First-principles data

| Crystal | Space group | Method | Result | lab value |
|---|---|---|---|---|
| Ti3GeC2 | P6_3/mmc, No. 194 | HSE06 | G_iso 146 GPa; Young's modulus (isotropic average) 350 GPa; Poisson's ratio of a randomly oriented polycrystal 0.201; C11 397 GPa; C12 105 GPa; C13 96.5 GPa | shear modulus 145 GPa (polycrystal, 298 K, resonant ultrasound spectroscopy), Young's modulus 340 GPa, Poisson's ratio 0.19 (300 K, ultrasonic pulse echo) |
| C-type yttrium oxide | - | PBE | G_iso 62.6 GPa; Young's modulus (isotropic average) 163 GPa; Poisson's ratio of a randomly oriented polycrystal 0.303; C11 209 GPa; C12 102 GPa; C13 102 GPa | shear modulus 67 GPa, Young's modulus 175 GPa (bixbyite), Poisson's ratio 0.298 (293 K), C11 223.6 GPa (single crystal, 295 K, Brillouin spectroscopy), C12 112.4 GPa (single crystal, 295 K, Brillouin spectroscopy) |
| NaCl-type sodium iodide | - | MS2 | G_iso 9.78 GPa; Young's modulus (isotropic average) 24.5 GPa; Poisson's ratio of a randomly oriented polycrystal 0.250; C11 33.3 GPa; C12 7.8 GPa; C13 7.8 GPa | shear modulus 8.4 GPa, Young's modulus 21.85 GPa (NaCl structure, polycrystal, 298 K, Voigt-Reuss-Hill average of single-crystal constants, from single-crystal elastic constants), Poisson's ratio 0.25 (298.15 K), C11 30.25 GPa, C12 8.9 GPa (NaCl type, single crystal, 298 K) |
| CsTi3Bi5 intermetallic | P6/mmm, No. 191 | PBE+D3 | G_iso 18.6 GPa; Young's modulus (isotropic average) 46.9 GPa; Poisson's ratio of a randomly oriented polycrystal 0.260; C11 92.2 GPa; C12 39.9 GPa; C13 15.6 GPa | - |
| Sr2Co2O5 | Ima2 | r²SCAN0 | G_iso 59.1 GPa; Young's modulus (isotropic average) 153 GPa; Poisson's ratio of a randomly oriented polycrystal 0.295; C11 194 GPa; C12 102 GPa; C13 84.1 GPa | - |
| scandium aluminate perovskite | Pnma, No. 62 | r²SCAN+rVV10 | G_iso 134 GPa; Young's modulus (isotropic average) 338 GPa; Poisson's ratio of a randomly oriented polycrystal 0.258; C11 466 GPa; C12 162 GPa; C13 144 GPa | shear modulus 140 GPa (perovskite, isotropic aggregate value) |
| antifluorite magnesium germanide | - | r²SCANh | G_iso 51.0 GPa; Young's modulus (isotropic average) 118 GPa; Poisson's ratio of a randomly oriented polycrystal 0.156; C11 127 GPa; C12 22.0 GPa; C13 22.0 GPa | shear modulus 46.9 GPa (single crystal, isotropic average of measured single-crystal elastic constants), C11 118 GPa (single crystal, 298 K, adiabatic), C12 23 GPa (single crystal, 298 K, adiabatic) |
| reedmergnerite (NaSi3BO8) | - | rev-vdW-DF2 | G_iso 47.4 GPa; Young's modulus (isotropic average) 117 GPa; Poisson's ratio of a randomly oriented polycrystal 0.235; C11 213 GPa; C12 13.5 GPa; C13 48.7 GPa | - |
| inverse spinel iron orthotitanate | Imma, No. 74 | optB88-vdW | G_iso 43.2 GPa; Young's modulus (isotropic average) 119 GPa; Poisson's ratio of a randomly oriented polycrystal 0.381 | - |
| CuSe3Br | Pmna, No. 53 | PBE0 | G_iso 9.87 GPa; Young's modulus (isotropic average) 25.0 GPa; Poisson's ratio of a randomly oriented polycrystal 0.267; C11 65.2 GPa; C12 10.1 GPa; C13 16.2 GPa | - |
| NdPO4 | P21/c | AM05 | G_iso 58.0 GPa; Young's modulus (isotropic average) 149 GPa; Poisson's ratio of a randomly oriented polycrystal 0.287; C11 255 GPa; C12 70.4 GPa; C13 75.7 GPa | shear modulus 61 GPa (monazite), Young's modulus 164 GPa (polycrystal) |
| bismuth copper oxyselenide | P4/nmm, No. 129 | optB86b-vdW | G_iso 33.3 GPa; Young's modulus (isotropic average) 88.2 GPa; Poisson's ratio of a randomly oriented polycrystal 0.323; C11 146 GPa; C12 66.0 GPa; C13 61.1 GPa | Young's modulus 78.8 GPa (powder, 300 K), Poisson's ratio 0.25 (298 K) |
| CoS2 | Pa-3 | BEEF-vdW | G_iso 63.1 GPa; Young's modulus (isotropic average) 158 GPa; Poisson's ratio of a randomly oriented polycrystal 0.254; C11 181 GPa; C12 69.9 GPa; C13 69.9 GPa | - |
| B1 lithium fluoride | - | vdW-DF-cx | G_iso 52.6 GPa; Young's modulus (isotropic average) 126 GPa; Poisson's ratio of a randomly oriented polycrystal 0.194; C11 125 GPa; C12 39.8 GPa; C13 39.8 GPa | shear modulus 46 GPa (polycrystal, 298 K), Young's modulus 116 GPa (cubic, polycrystal, 293 K), Poisson's ratio 0.225, C11 113.97 GPa (NaCl type, single crystal, 298 K, adiabatic), C12 46.32 GPa (single crystal, 298 K) |
| rutile-type manganese(II) fluoride | - | r²SCAN+rVV10 | G_iso 26.3 GPa; Young's modulus (isotropic average) 72.4 GPa; Poisson's ratio of a randomly oriented polycrystal 0.377; C11 105 GPa; C12 92.7 GPa; C13 82.2 GPa | shear modulus 30.84 GPa (rutile, 298 K, Hill average from single-crystal elastic constants, resonance), Poisson's ratio 0.349 (rutile, 293 K, Hill average of single-crystal constants, pulse ultrasonic), C11 101.9 GPa (295 K, average of earlier room-temperature measurements), C12 79.7 GPa (295 K, average of earlier room-temperature measurements), C13 72.6 GPa (single crystal, 200 K, ultrasonic velocity) |
| wulfenite (lead molybdate) | I4_1/a, No. 88 | HSEsol | G_iso 27.2 GPa; Young's modulus (isotropic average) 73.1 GPa; Poisson's ratio of a randomly oriented polycrystal 0.344; C11 117 GPa; C12 74.2 GPa; C13 56.1 GPa | shear modulus 24 GPa, Young's modulus 66 GPa, Poisson's ratio 0.348 (298 K, Hill average from single-crystal elastic constants, ultrasonic pulse), C11 108 GPa (experiment of Gabrielyan 1975), C12 63.2 GPa (experiment of Gabrielyan 1975), C13 50.7 GPa (experiment of Gabrielyan 1975) |
| CsCl-type cesium iodide | - | r²SCAN0 | G_iso 7.31 GPa; Young's modulus (isotropic average) 18.2 GPa; Poisson's ratio of a randomly oriented polycrystal 0.243; C11 24.0 GPa; C12 5.7 GPa; C13 5.7 GPa | shear modulus 7.1 GPa (cubic, 293 K, polycrystal average from single-crystal data), Young's modulus 18 GPa, Poisson's ratio 0.26 (CsCl type), C11 24.62 GPa (CsCl type, single crystal, 286 K), C12 6.61 GPa (CsCl type, single crystal, 298 K) |
| cubic barium fluoride | Fm-3m, No. 225 | PBE | G_iso 24.0 GPa; Young's modulus (isotropic average) 62.6 GPa; Poisson's ratio of a randomly oriented polycrystal 0.307; C11 87.5 GPa; C12 37.2 GPa; C13 37.2 GPa | shear modulus 25.49 GPa (fluorite, single crystal, 298 K, Hill average of single-crystal constants, ultrasonic pulse), Young's modulus 65 GPa (cubic, polycrystal, 293 K), Poisson's ratio 0.309 (298 K, Hill average of single-crystal elastic constants), C11 90.7 GPa (frankdicksonite, single crystal, 298 K), C12 41 GPa (293 K) |
| V | Im-3m | OFR2 | G_iso 31.4 GPa; Young's modulus (isotropic average) 89.6 GPa; Poisson's ratio of a randomly oriented polycrystal 0.424; C11 279 GPa; C12 157 GPa; C13 157 GPa | shear modulus 46.7 GPa (A2), Young's modulus 127 GPa, Poisson's ratio 0.365 (isotropic mean value), C11 229 GPa (bcc), C12 119 GPa (single crystal, 300 K) |
| halite (sodium chloride) | - | PBEsol | G_iso 15.3 GPa; Young's modulus (isotropic average) 38.4 GPa; Poisson's ratio of a randomly oriented polycrystal 0.253; C11 54.9 GPa; C12 11.4 GPa; C13 11.4 GPa | shear modulus 14.4 GPa (halite), Young's modulus 40 GPa (polycrystal, hot forged), Poisson's ratio 0.25 (cubic, polycrystal, 293 K), C11 48.5 GPa (rocksalt), C12 12.8 GPa (293 K) |
| 413 MAX phase Ti4AlN3 | - | optB88-vdW | G_iso 151 GPa; Young's modulus (isotropic average) 362 GPa; Poisson's ratio of a randomly oriented polycrystal 0.199; C11 406 GPa; C12 103 GPa; C13 105 GPa | shear modulus 127 GPa, Young's modulus 310 GPa (polycrystal, less than 1 vol% TiN), Poisson's ratio 0.22 |
| terbium nitride | Fm-3m, No. 225 | HSE06 | G_iso 130 GPa; Young's modulus (isotropic average) 311 GPa; Poisson's ratio of a randomly oriented polycrystal 0.197; C11 344 GPa; C12 84.2 GPa; C13 84.2 GPa | - |
| Mn3Sn intermetallic | P6_3/mmc, No. 194 | HSEsol | G_iso 41.2 GPa; Young's modulus (isotropic average) 104 GPa; Poisson's ratio of a randomly oriented polycrystal 0.256; C11 123 GPa; C12 37.9 GPa; C13 47.5 GPa | C13 18.1 GPa (hexagonal kagome, antiferromagnetic, single crystal, 300 K, resonant ultrasound spectroscopy) |
| Y3Ga5O12 garnet | - | HSE06+D3 | G_iso 93.6 GPa; Young's modulus (isotropic average) 240 GPa; Poisson's ratio of a randomly oriented polycrystal 0.282; C11 301 GPa; C12 124 GPa; C13 124 GPa | shear modulus 92 GPa (garnet, single crystal, average from measured elastic constants, Brillouin scattering), Young's modulus 235 GPa (garnet, single crystal, average from measured elastic constants, Brillouin scattering), Poisson's ratio 0.28 (garnet, single crystal, average from measured elastic constants, Brillouin scattering), C11 287 GPa (single crystal), C12 117.3 GPa (garnet, single crystal, 300 K) |